DFT results

We ran DFT-LDA on monoclinic Sn2Si3 in C2/m, no. 12 and found that its volume is 24.2 Å³/atom. When trigonal GaBN2 in P3m1, no. 156 is calculated with HSE06 hybrid DFT, the theoretical smallest direct gap is 4.747 eV. We ran DFT (PBEsol) on monoclinic Ge (germanium) in C2/m, no. 12 and found that its shortest distance from Ge to another atom is 2.876 Å. We ran DFT (PBE) on tetragonal Hf2VSiO8 in P-4m2, no. 115 (pressure: 1.5 GPa) and found that its largest spin moment on one atom is 1.010 μB. We ran DFT (PBE) on cubic RbAu (rubidium auride) in Pm-3m, no. 221 (keeping the CsAu lattice) and found that its theoretical smallest direct gap is 1.977 eV. We ran PET-MAD-S 1.6+D3(BJ) (machine-learned potential) on monoclinic Ga3AlO6 in Cm, no. 8 (ε_[010] = +0.8%, uniaxial) and found that its volume is 10.1 Å³/atom. We ran rev-vdW-DF2 on WMoSeTe3 in P3m1 (+1% biaxial strain in the (0001) plane) (remark: doubtful) and found that its mean electron effective mass is 0.81 m_e. When trigonal CrMoN2 in P-3m1, no. 164 is calculated with TPSS (remark: doubtful), the density of states within about 0.2 eV of the Fermi level is 0.671 states/eV per atom and the mean Fermi velocity is 4.396 10⁵ m/s. We ran DFT (PBEsol) on trigonal Sn3Si7C2 in P3m1, no. 156 (pressure: 4 GPa) and found that its volume is 19.9 Å³/atom. We ran DFT (PBE) on beta-trisilicon tetranitride (uniaxial [0001] strain of +2.4%, laterally clamped) and found that its mean distance to the nearest neighbour is 1.750 Å, its shortest distance from Si to its first shell of neighbours is 1.748 Å and its longest distance from Si to its first shell of neighbours is 1.770 Å. We ran rev-vdW-DF2 on trigonal Sn7SiC8 in P3m1, no. 156 (keeping the Ge7SiC8 lattice) and found that its mean distance to the nearest neighbour is 1.963 Å and its mean distance from the Sn site to its first shell of neighbours is 2.063 Å. When orthorhombic MnFePt2 in Pmmm, no. 47 is calculated with PET-OMat-S (machine-learned potential), the volume is 13.0 Å³/atom. When Pb2ScTaO6 in Amm2 is calculated with SevenNet-0 (machine-learned potential), the formation energy is -2.39 eV/atom. When monoclinic Fe2V3NiO8 in Cm, no. 8 is calculated with PBE+U, the largest spin moment on one atom is 4.240 μB. When a two-dimensional crystal of W2Se3Te is calculated with DFT (PBEsol) (remark: doubtful), the ionization energy is 5.23 eV. As measured, unstrained ZnGeN2 (Pna21) has a band gap of 3.2 eV (powder, diffuse reflectance at room temperature). When orthorhombic ZnGeN2 in Pna21 (+2.4% biaxial strain in the (010) plane, other dimensions held) is calculated with HSE06@PBE, the theoretical band gap is 2.61 eV.